ScGeSbTe4 [Cmme] by SevenNet-0 (machine-learned potential) => E_form -0.42 eV atom⁻¹
TaNbTe5 [Pm, No. 6] by DFT (LDA) (remark: doubtful: it includes the strain energy of another functional's geometry) => E_form 0.04 eV atom⁻¹
TaCo6Ge6 [P6/mmm, No. 191] by DFT (PBE) => E_form -0.20 eV atom⁻¹
ReMoSe2S2 [P3m1, No. 156] by DFT (PBE) (remark: doubtful: it includes the strain energy of another functional's geometry) => E_form -0.46 eV atom⁻¹
SbVO4 [Cmmm, No. 65] by DFT (r2SCAN) (remark: doubtful: it includes the strain energy of another functional's geometry) => E_form -2.03 eV atom⁻¹
Sr3CuFe2O6 [P4/mmm] by DFT (PBEsol) => E_form -1.95 eV atom⁻¹
Fe2PtCo [Cmmm] by DFT (r2SCAN) (remark: doubtful: it includes the strain energy of another functional's geometry) => E_form -0.12 eV atom⁻¹
indium monoselenide (InSe) [I4/mcm, No. 140] by LAK (remark: doubtful: it includes the strain energy of another functional's geometry) => E_form -0.61 eV atom⁻¹ [experiment: InSe (R3m): formation enthalpy = -118 kJ/mol (at 298 K)]
Ag3Bi2AsS6 [P-3m1] by DFT (PBE) => E_form -0.15 eV atom⁻¹
Ca2HgSb [Fm-3m, No. 225] by DFT (PBEsol) => E_form -0.78 eV atom⁻¹
zinc telluride (ZnTe) [P6_3/mmc, No. 194] by AM05 => E_form -0.13 eV atom⁻¹ [experiment: ZnTe (zincblende, F-43m): formation enthalpy = -119.2 kJ/mol (298 K)]
CaSeO4 [P6222] by MACE-MPA-0 (machine-learned potential) => E_form -1.82 eV atom⁻¹ [experiment: CaSeO4 (phase not stated): formation enthalpy = -265.25 kcal/mol (298 K)]
PbMg3Se2Te2 [Cm, No. 8] by MACE-MPA-0 (machine-learned potential) => E_form -0.86 eV atom⁻¹
SmTiFe5Co6 [Imm2] by DFT (PBE) => E_form -0.11 eV atom⁻¹
InScO3 [R3, No. 146] by DFT (PBEsol) => E_form -2.56 eV atom⁻¹
ordered Mg0.75Zn0.25O [P4/mmm, No. 123] by DFT (PBEsol) => E_form -2.42 eV atom⁻¹
NbSiC2 [P63mc] by SevenNet-0 (machine-learned potential) (remark: doubtful: it relaxed to a cell whose proportions differ from the given one's by over 8%) => E_form -0.10 eV atom⁻¹
Fe2PtNi [Pmmm] by DFT (PBEsol) => E_form -0.13 eV atom⁻¹
Hf2Mo2CN3 [P-6m2, No. 187] by LAK (remark: doubtful: it includes the strain energy of another functional's geometry) => E_form -0.73 eV atom⁻¹
MoRe2O9 [P4/mmm, No. 123] by DFT (PBEsol) => E_form -1.77 eV atom⁻¹
ordered VSe0.25Te1.75 [P3m1, No. 156] by optB88-vdW (remark: doubtful: it includes the strain energy of another functional's geometry) => E_form -0.31 eV atom⁻¹
Sr2ZrVO6 [P4/mmm] by DFT (PBEsol) (remark: doubtful: it includes the strain energy of another functional's geometry) => E_form -3.07 eV atom⁻¹
In2LiGe [F-43m, No. 216] by DFT (PBE) => E_form -0.01 eV atom⁻¹
HfVWC2 [R3m] by RPBE (remark: doubtful: it includes the strain energy of another functional's geometry) => E_form -0.42 eV atom⁻¹